At the r²SCAN+U level, Mg6ZnVO8 (P4/mmm) shows a bulk modulus of 172 GPa. At the r²SCAN+rVV10 level, YInTe2 (R-3m) shows a bulk modulus of 34 GPa. At the r²SCAN+U level, Y4V3SiO16 (P-4m2) shows a bulk modulus of 140 GPa. At the DFT (r2SCAN) level, V3AlC2 (P6_3/mmc) shows a bulk modulus of 211 GPa. According to DFT (r2SCAN), Gd6Y6Mg3Al10Si6O48 (R-3) has a bulk modulus of 164 GPa. Experimentally, Fe2AlB2 (Cmmm) has a bulk modulus of 162.4 GPa (298 K, mechanical resonance). At the DFT (r2SCAN) level, Fe2AlB2 (P2/m) shows a bulk modulus of 249 GPa. At the r²SCAN+rVV10 level, Pb2Ta2O7 (Cmc21) shows a bulk modulus of 109 GPa. According to DFT (r2SCAN), InTaO3 (Fd-3m) has a bulk modulus of 140 GPa. At the DFT (r2SCAN) level, Mo2PtN (P6_3/mmc) shows a bulk modulus of 306 GPa. According to DFT (r2SCAN), W4Mo (I4/mmm) has a bulk modulus of 312 GPa. At the r²SCAN+U+rVV10 level, Na7Fe9O18 (P-1) shows a bulk modulus of 93 GPa. At the r²SCAN+rVV10 level, Mg3ZnSc8Se16 (R3m) shows a bulk modulus of 66 GPa. As measured, Be (hexagonal, P63/mmc) has a bulk modulus of 114.3 GPa (single crystal, 300 K, Reuss value from single-crystal elastic constants). At the r²SCAN+rVV10 level, Be (P6_3/mmc) shows a bulk modulus of 125 GPa. Experimentally, VB2 (P6/mmm) has a bulk modulus of 322 GPa. At the DFT (r2SCAN) level, AlB2-type VB2 (P6/mmm) shows a bulk modulus of 296 GPa. At the DFT (r2SCAN) level, Li2Te2O5 (P2_1) shows a bulk modulus of 31 GPa. At the DFT (r2SCAN) level, Gd2O2(CO3) (Pnma) shows a bulk modulus of 135 GPa.